compound & symmetry & method & volume [Å³/atom] & measured \\
\hline
ZrSi2 & Cmcm & r2SCAN & 16.8 & volume = 16.79 Å³/atom (diffraction) \\
orthorhombic ordered CsLi₂As₀.₅Sb₀.₅ & Pmm2 & PBEsol+D3 & 27.8 & - \\